cubic dinickel silicide (Ni₂Si) in Fm3̄m by r²SCAN => DOS near EF (about ±0.2 eV) 0.664 states/eV per atom, mean Fermi velocity ⟨vF⟩ 4.373 10⁵ m/s, direction-averaged ωp 6.421 eV, ρ0λ averaged over transport directions 6.838 10⁻¹⁶ Ω m² [expt.: Ni2Si (Pnma): plasma energy = 2.4 eV (optical)]
monoclinic Lu₂NbBiO₈ in C2 by HISS => theoretical Eg 3.8 eV
cubic Ba₂NbSnO₆ in Fm3̄m by MACE-MPA-0 (machine-learned potential) => minimum optical phonon frequency ω_min at the Γ point (imaginary modes negative) 46.83 cm^-1
trigonal CdPb₂Se₃ in P3̄m1 by HISS+SOC => me* 0.16 m0
orthorhombic IrPdO₄ in Cmmm, +0.75% equibiaxial strain in (001) by HSE06 => theoretical Eg 0.0 eV
Hf2CrN3 in Immm, +1.5% biaxial strain in the (001) plane, other dimensions held by AM05 => net spin moment 0.4 μB/atom
cubic TiMo₂Cu in F4̄3m by EAM (force field) (remark: without LO-TO splitting) => highest-frequency Γ mode without LO–TO splitting 264 cm^-1
TiFeNiSi2 in I-4m2 by optPBE-vdW => elastic tensor component C33 305.4 GPa, elastic tensor component C44 70.71 GPa, Poisson's ratio (Voigt–Reuss–Hill average) 0.299, polycrystalline longitudinal elastic wave velocity vl 7.030 km s⁻¹, vt (polycrystal) 3.762 km s⁻¹, θD from the mean sound velocity 529.6 K
cubic AgInC₄N₄ in P4̄3m, at p = 1.5 GPa by r²SCAN => average volume per atom 25 Å3/atom
orthorhombic SrCu₃O₄ in Cmmm, -1.5% uniaxial deformation along [010] by r²SCAN => average volume per atom 13 Å3/atom
monoclinic Sr₂CaSnTe₂Se₂ in P2/m, +3.6% shear deformation between [001] and [010] by r²SCAN (remark: without LO-TO splitting) => highest-frequency Γ mode without LO–TO splitting 215 cm^-1
trigonal Ga₂AlPAs₂ in P3m1 by r²SCAN => average volume per atom 22 Å3/atom
tetragonal Zn₂SiTe₄ in I4̄2m by PBEsol => θD from the mean sound velocity 200.2 K
Y2GaAlC in P4/mmm by HSE06 => theoretical Eg 0.0 eV
tetragonal Ti₄CrC₄ in I4/m by PBEsol (remark: without LO-TO splitting) => highest-frequency Γ mode without LO–TO splitting 723 cm^-1
Ga2AlBP4 in P3m1, +3% biaxial strain in the (10-10) plane by WC => average volume per atom 19 Å3/atom
trigonal Hf₂NbC₃ in P3̄m1, uniaxially strained by +1.6% along [0001], zero transverse strain by MACE-MPA-0 (machine-learned potential) => energy relative to the unstrained structure 5.233 meV atom⁻¹, tension-positive uniaxial stress 8.516 GPa
trigonal Ti₂CN₄ in P3̄m1, same cell size and shape as Hf₂CN₄ by DD-RSH-CAM => theoretical Eg^dir 2.692 eV
tetragonal SrZrNi₂ in P4/mmm by MS0 => average volume per atom 20 Å3/atom
rhombohedral Hg₅Se₂Te₃ in R3m, +0.75% uniaxial deformation along [11̄00] by HSE06 => theoretical Eg 0.0 eV
HfZrSn2O8 in Immm by MACE-MPA-0 (machine-learned potential) => average volume per atom 13 Å3/atom
Ca2Pt3Au in R-3m by PBEsol => elastic tensor component C33 224.5 GPa, elastic tensor component C44 48.87 GPa, Poisson's ratio (Voigt–Reuss–Hill average) 0.313, polycrystalline longitudinal elastic wave velocity vl 4.117 km s⁻¹, vt (polycrystal) 2.146 km s⁻¹, θD from the mean sound velocity 268.8 K
tetragonal Si₃C₂Ge in I4̄m2, -1.5% equibiaxial strain in (100) by N12 => DOS near EF (about ±0.2 eV) 0.183 states/eV per atom, energy relative to the unstrained structure 5.676 meV atom⁻¹, direction-averaged in-plane stress σip (positive for tension) -4.000 GPa
rock-salt PbSe in Fm-3m, +4.5% shear strain between [110] and [001] by PBEsol => energy relative to the unstrained structure 2.912 meV atom⁻¹, shear stress 0.719 GPa
orthorhombic Rb₂PtSe₂ in Immm, +3.6% equibiaxial strain in (100) by r²SCAN (remark: without LO-TO splitting) => highest-frequency Γ mode without LO–TO splitting 210 cm^-1
Y6SnGeC2 in Fm-3m by PBEsol+SOC => DOS near EF (about ±0.4 eV) 0.429 states/eV per atom
trigonal BaPtBiO₆ in P312 by TM => enthalpy of formation -1.3 eV/atom
rhombohedral Ba₃Mg₃AsP₂H₃ in R3 by BLYP => me* 0.51 m0
Ti3Mo2Si2C7 in R3m, -1.5% biaxial strain in the (0001) plane by AM05 => theoretical Eg 0.0 eV
monoclinic Li₂Ga₂Se₃Te in C2 by PET-MAD-S 1.6+D3(BJ) (machine-learned potential) (remark: without LO-TO splitting) => highest-frequency Γ mode without LO–TO splitting 363 cm^-1
wurtzite BAs in P63mc, -3% uniaxial strain along [0001] by PBEsol => average volume per atom 13 Å3/atom [expt.: unstrained BAs (F-43m): volume = 13.63 Å³/atom (diffraction)]
tetragonal BSi₂As in I4̄2d, +1.5% biaxial strain in (001), no Poisson relaxation by r2SCAN+D3(BJ) => energy relative to the unstrained structure 6.128 meV atom⁻¹, direction-averaged in-plane stress σip (positive for tension) 3.960 GPa